Calculated properties

CoCu₂Ti in P4mm, tetragonal by PET-OMat-S (machine-learned potential) => ΔH_f -0.12 eV/atom
Ga₃AlN₂As₂ in P4̄m2, tetragonal by LDA (remark: doubtful) => density of states N(E) averaged over approximately E_F ± 0.2 eV 0.013 states/eV per atom
cubic perovskite SrNbO₃ by rSCAN => V/N 13.1 Å^3/atom; vs expt.: SrNbO3 (Pnma): volume = 13.07 Å³/atom (diffraction)
LaHgAl₃ in I4mm, tetragonal by AM05 => bulk elastic modulus 83 GPa